## CFC-13 in Cmc2₁, at 3 GPa
rVV10 results
mean electron mass: 1.64 m_e

## MnNi₇ in Fm3̄m, at 4 GPa
HSE06 results
net moment: 1.17 μB/atom

## osmium tetroxide in I4̄2m, at 2 GPa
HSE06+D3 results
computed smallest direct gap: 4.665 eV
hole mass (harmonic mean over directions): 3.851 m_e

## K2PdHg2Cl8 in C2/m, +3% biaxial strain in the (100) plane, other dimensions held
CHGNet 0.3.0+D3(BJ) (machine-learned potential) results
remark: doubtful: it relaxed to a cell whose proportions differ from the given one's by over 8%
energy relative to the unstrained cell: 3.282 meV/atom
mean in-plane stress, positive in tension: 0.597 GPa

## La₂CoCuSi₄ in Amm2
MACE-MPA-0 (machine-learned potential) results
remark: without LO-TO splitting
top optical phonon: 344 cm-1

## Sc₄BP₂ in I4/mmm
r2SCAN results
density: 3.195 g/cm³
mean distance to the nearest neighbour: 2.355 Å
lattice constant a: 4.382 Å
lattice constant c: 13.68 Å
mean distance from the P site to its 9 nearest neighbours: 2.967 Å

## FrKNaAs in P3̄m1
N12-SX results
computed smallest direct gap: 0.207 eV

## CsKTeF₆ in P312
BEEF-vdW results
onset of strong absorption (10 per μm): 4.321 eV
reflectance at 589 nm: 5.165 %
refractive index at 589 nm: 1.588
extinction coefficient at 589 nm: 0.000
refractive index at 193 nm: 1.781
extinction coefficient at 193 nm: 0.082

## Ag₃HfRh₈ in P3m1
BEEF-vdW results
volume: 16.3 Å³/atom

## La₄In₂O in I4/mmm
mBEEF results
energy of formation: -1.24 eV/atom

## YRu₃AlAs in P6̄m2
PBEsol results
energy of formation: -0.42 eV/atom

## LaRu12B6 in R-3m
r2SCAN results
bulk modulus: 260 GPa

## NaH₂I in P2₁/m
LDA results
remark: doubtful
mean electron mass: 0.59 m_e

## Ag₂AlInSTe₃ in P1
HSE06 results
density: 5.373 g/cm³
mean distance to the nearest neighbour: 2.518 Å
lattice constant a: 6.256 Å
lattice constant b: 6.349 Å
lattice constant c: 7.405 Å
mean distance from the In site to its 4 nearest neighbours: 2.726 Å

## GaScAl₂N₄ in I4̄m2
HSE06 results
computed smallest direct gap: 3.280 eV
hole mass (harmonic mean over directions): 0.440 m_e

## SrNa2SiTe4 in I222
PET-MAD-S 1.6 (machine-learned potential) results
remark: without LO-TO splitting
top optical phonon: 347 cm-1

## Ga₄Al₄Sb₅As₃ in P3m1
r2SCAN0 results
computed smallest direct gap: 1.036 eV

## Ru₂In₃Pb in Pmna
HSE06 results
remark: doubtful: it includes the strain energy of another functional's geometry
energy of formation: -0.03 eV/atom

## LaRu12 in I4/mmm
PBEsol results
energy of formation: 0.23 eV/atom

## ditungsten boride in I4/mcm, at 9 GPa
r2SCAN results
lattice constant a: 5.513 Å
lattice constant c: 4.723 Å
density: 17.51 g/cm³
mean distance to the nearest neighbour: 2.363 Å
shortest distance from W to its first shell of neighbours: 2.363 Å
longest distance from W to its first shell of neighbours: 3.014 Å
measured: W2B (tI12, I4/mcm) at ambient pressure: a = 5.56 Å; W2B (tetragonal, I4/mcm) at ambient pressure: density 17.09 g/cm³ (theoretical (X-ray) density)

## LuZnSn₂ in P4/nmm
r2SCAN results
bulk modulus: 69 GPa

## CuAu-ordered copper indium sulfide, -1.6% biaxial strain in the (001) plane
PBEsol results
volume: 20.6 Å³/atom
measured: unstrained CuInS2 (I-42d): volume 21.20 Å³/atom (diffraction)

## In₅GaP₃Sb₃ in P3m1
optPBE-vdW results
computed band gap: 0.00 eV

## Ru₇Cu in Fm3̄m
r2SCAN results
density: 11.91 g/cm³
mean distance to the nearest neighbour: 2.669 Å
lattice constant a: 7.548 Å
mean distance from the Ru site to its 12 nearest neighbours: 2.669 Å